| crystal | space group | system | theory | remark | result | experimental value |
|---|---|---|---|---|---|---|
| CuPt-ordered AlInP2 | - | at 4 gigapascals | HSE | - | computed smallest direct gap 2.720 eV | Al0.5In0.5P (alloy, F-43m): smallest direct gap = 2.69 eV (film, 5 K) |
| B1 lead selenide | - | under +4.5% shear between [110] and [001] | M11 | - | computed smallest direct gap 4.783 eV | unstrained PbSe (rocksalt, Fm-3m): smallest direct gap = 0.29 eV (300 K, direct) |
| trigonal Al2NP | P3m1 | -0.5% (0001) biaxial strain | r2SCANh | - | computed smallest direct gap 0.682 eV | - |
| zinc-blende boron arsenide | - | +2% (110) biaxial strain | LDA | - | computed smallest direct gap 2.893 eV | unstrained BAs (zinc blende, F-43m): smallest direct gap = 4.12 eV (300 K, spectroscopic ellipsometry) |
| InAlPSb | Pmm2 | -3% biaxial strain in the (001) plane | LDA | doubtful: the gap is so narrow that the bands may be crossed or inverted | computed smallest direct gap 0.102 eV | - |
| monoclinic ZrRb2Cl2Br4 | C2/m | [010] axis strained uniaxially by +2% | GGA-PBEsol | - | computed smallest direct gap 2.906 eV | - |
| Ba2MgS2I2 | I4/mmm | - | GGA-PBEsol | - | computed smallest direct gap 2.609 eV | - |
| InGa4As2Sb3 | Imm2 | +2% biaxial strain in the (001) plane | LDA | doubtful: the gap is so narrow that the bands may be crossed or inverted | computed smallest direct gap 0.057 eV | - |
| monoclinic MgSiN2 (magnesium silicon nitride) | Cm | - | B3PW91 | - | computed smallest direct gap 4.214 eV | MgSiN2 (Pna21): smallest direct gap = 6.35 eV (film, optical transmittance) |
| tetragonal GaAsS4 | I-4 | lattice parameters set to AlAsS4 values | HSE | - | computed smallest direct gap 3.299 eV | - |
| YLu2ScO6 | P1 | - | HSE | - | computed smallest direct gap 6.082 eV | - |
| monoclinic Al2InScN4 | C2/m | -0.8% (100) biaxial strain | evGW@r2SCAN | - | computed smallest direct gap 3.846 eV | - |
| rhombohedral KClF2 | R-3m | - | r2SCANh | - | computed smallest direct gap 4.863 eV | - |
| Pt4S7Te | R3m | - | HSE | - | computed smallest direct gap 1.596 eV; hole effective mass (harmonic mean over directions) 1.063 m_0; Voigt–Reuss–Hill shear modulus 30.23 GPa; Hill Young's modulus EH 77.47 GPa; elastic stiffness coefficient c11 100.7 GPa; elastic stiffness coefficient c12 37.08 GPa | - |
| orthorhombic CdSr2Sb2 | Cmc2_1 | - | mBEEF | - | computed smallest direct gap 1.006 eV | - |
| HgIn2Se4 | P-42m | - | HSE | - | computed smallest direct gap 1.466 eV | HgIn2Se4 (I-4): band gap = 1.45 eV |
| hexagonal YHBr2 | P6_3/mmc | +2.4% (0001) biaxial strain | HSE06+D3 | - | computed smallest direct gap 4.586 eV; strain energy per atom 8.821 meV per atom; average in-plane stress (σxx + σyy)/2 (tensile > 0) 2.542 GPa | - |
| trigonal Sn2PbBa3O9 | P-3m1 | - | SCAN | - | computed smallest direct gap 0.446 eV | - |
| rhombohedral Sn2PbSrO6 | R3 | [0001] axis strained uniaxially by -1.6% | DD-r2SCANH+SOC | - | computed smallest direct gap 4.487 eV | - |
| monoclinic YPbSnI7 | Cm | - | HSE | - | computed smallest direct gap 2.775 eV | - |
| trigonal Cd2Hg2S3Se | P3m1 | - | HISS | - | computed smallest direct gap 1.300 eV | - |
| tetragonal Ag2BaSiSe4 | I-42m | - | HISS | - | computed smallest direct gap 2.279 eV; hole effective mass (harmonic mean over directions) 0.420 m_0; Voigt–Reuss–Hill shear modulus 16.36 GPa; Hill Young's modulus EH 43.79 GPa; elastic stiffness coefficient c11 73.10 GPa; elastic stiffness coefficient c12 52.08 GPa | - |
| hexagonal ZnSe (zinc selenide) | P6_3mc | lattice parameters set to ZnS values | DD-r2SCANH | - | computed smallest direct gap 3.586 eV | unstrained ZnSe (F-43m): band gap = 2.7 eV (bulk) |
| monoclinic LuBrI2 | P2_1/m | +0.75% (010) biaxial strain | r2SCAN0 | - | computed smallest direct gap 4.486 eV | - |
| rhombohedral RhAg2RbF6 | R-3 | +0.8% (11-20) biaxial strain | r2SCANh | - | computed smallest direct gap 3.420 eV | - |
| monoclinic PbSnO3 (lead metastannate) | C2/m | - | r²SCAN | - | computed smallest direct gap 2.726 eV | PbSnO3 (Fd-3m): band gap = 2.8 eV (powder, UV-vis diffuse reflectance) |
| monoclinic Bi2Se3 (bismuth selenide) | P2_1/m | -4.5% (100) biaxial strain, out-of-plane dimension fixed | BLYP | - | computed smallest direct gap 1.108 eV | unstrained Bi2Se3 (tetradymite, R-3m): band gap = 0.27 eV (298 K) |
| Mg3ZnSe4 | Amm2 | -2% biaxial strain in the (010) plane | HSE | - | computed smallest direct gap 3.234 eV | - |
| rhombohedral Sn2RbCsO3 | R-3m | at 3 gigapascals | DD-r2SCANH | - | computed smallest direct gap 2.112 eV | - |
| rhombohedral Cd2Sn2SSe3 | R3m | lattice parameters set to Sn2Ge2SSe3 values | HSE | - | computed smallest direct gap 0.860 eV | - |
| Rb2NiF6 | Fm-3m | - | HSE | - | computed smallest direct gap 4.451 eV | - |
| tetragonal AlGa2P3 | I-4m2 | +0.75% (001) biaxial strain | HSE | - | computed smallest direct gap 2.427 eV | - |